trigonal Co$_{3}$Be$_{2}$Ge (space group P$\bar{3}$m1) | r²SCAN | magnetic moment 0.00 μB/atom
orthorhombic SrPdIn$_{4}$ (space group Cmcm) | the RPA on formation and cohesion (on PBEsol's orbitals) | RPA cohesive energy 2.91 eV atom⁻¹
Cs2NaLuF6 (space group Fm-3m) | r²SCAN | ε$_{∞}$ (r2SCAN) 2.25
LuMn6Al6 (space group Imm2) | r²SCAN | density ρ 5.56 g/cm^3 | decomposition energy (negative if stable) 35 meV atom⁻¹ | cohesive energy 3.79 eV atom⁻¹ | electronic density of states at the Fermi level N(E$_{F}$) 0.47 per eV per atom
rhombohedral Hf$_{2}$Nb$_{2}$O$_{9}$ (space group R$\bar{3}$m) | PBE | average volume per atom 24.6 Å3/atom
Li5Fe3Si2O10 (space group P-1) | r²SCAN+U | density ρ 4.19 g/cm^3
orthorhombic LiTaNb (space group Cmme) | r²SCAN | magnetic moment 0.00 μB/atom
monoclinic CH$_{2}$P$_{2}$Cl$_{4}$ (space group C2) | r²SCAN+D4 | computed E$_{g}$^dir 3.57 eV
monoclinic TlTeS$_{2}$ (space group C2/m) | PBE | magnetic moment 0.00 μB/atom
tetragonal NaLi$_{2}$VO$_{4}$ (space group I$\bar{4}$2m) | HSE06 | computed E$_{g}$^dir 5.50 eV
tetragonal OsBe$_{2}$ (space group I4/mmm) | PBE | density ρ 11.21 g/cm^3 | decomposition energy (negative if stable) 161 meV atom⁻¹ | cohesive energy 5.39 eV atom⁻¹ | electronic density of states at the Fermi level N(E$_{F}$) 0.56 per eV per atom
rock-salt BaO (space group Fm$\bar{3}$m) | evGW0 from PBE | smallest direct gap from eigenvalue self-consistent GW0 3.95 eV [expt.: smallest direct gap 3.98 eV (NaCl type, single crystal, 2 K, direct gap at X point)]
gamma-MnO$_{2}$ (space group C2/m) | r²SCAN+U | average volume per atom 9.7 Å3/atom [expt.: volume 9.73 Å³/atom (diffraction)]
ErCrO3 (space group Pnma) | r²SCAN+U (remark: 4f moments left out) | magnetic moment 0.00 μB/atom
orthorhombic Cu$_{2}$SiS$_{3}$ (space group Cmc2$_{1}$) | r²SCANh | average volume per atom 17.5 Å3/atom
Pr3Pt3Bi4 (space group I-43d), compare: mixture | LDA (remark: 4f levels left out) | DFT-LDA bandgap E$_{g}$ 0.00 eV
rhombohedral CsMoCl$_{6}$ (space group R$\bar{3}$m) | r²SCAN (remark: the magnetic order is undecided) | max. atomic moment 0.69 Bohr magnetons
rhombohedral NaRuCl$_{6}$ (space group R$\bar{3}$m) | r²SCAN with spin-orbit coupling, self-consistent | magnetic anisotropy energy density K calculated self-consistently with r²SCAN 0.15 MJ/m³ | magnetocrystalline anisotropy energy (MAE) per magnetic atom from self-consistent r²SCAN calculations 0.209 meV
Ta2Os5SiB2 (space group P4/mbm) | PBE | average volume per atom 12.9 Å3/atom
MgGa2Se4 (space group I-4) | rev-vdW-DF2 | density ρ 4.46 g/cm^3 | decomposition energy (negative if stable) -7 meV atom⁻¹
rhombohedral Li$_{6}$GaSi (space group R3m) | r²SCAN | density ρ 1.90 g/cm^3 | decomposition energy (negative if stable) 50 meV atom⁻¹ | cohesive energy 2.34 eV atom⁻¹ | electronic density of states at the Fermi level N(E$_{F}$) 0.25 per eV per atom
orthorhombic Ba$_{5}$GeO$_{3}$ (space group Cmcm) | the learned potential PET-MAD | relative energy ΔE of the lowest-energy competitor found (crystal = 0, energies and relaxed geometries from the same ML force field) 23 meV atom⁻¹
Ta4W5Sn (space group R-3m) | r²SCAN | B$_{0}$ 245 GPa
cubic Na(ClO$_{4}$)He$_{4}$ (space group F$\bar{4}$3m) | PBE0 | computed electronic band gap 9.03 eV
orthorhombic LiAlSi$_{2}$N$_{4}$ (space group Pmn2$_{1}$) | PBE | ΔE$_{f}$ -1.15 eV atom⁻¹
TlSrI₃ (space group Pnma) | HSE06 | computed electronic band gap 4.02 eV
tetragonal ScPS (space group P4/nmm) | r²SCAN | average volume per atom 16.6 Å3/atom
Th6O3N3Te8 (space group Amm2) | r²SCAN+rVV10 | average volume per atom 23.5 Å3/atom
SbF3 (space group P42/mnm) | r²SCAN+D4 | magnetic moment 0.00 μB/atom
monoclinic Si$_{4}$As$_{2}$O$_{11}$ (space group Cm) | r²SCAN+rVV10 | ΔE$_{f}$ -2.48 eV atom⁻¹
hexagonal YPt$_{3}$B (space group P$\bar{6}$m2) | r²SCAN | average volume per atom 15.8 Å3/atom
cubic BeSO$_{4}$ (space group I$\bar{4}$3d) | G0W0@r²SCAN, before the exciton | one-shot GW bandgap before subtracting the exciton binding energy 10.61 eV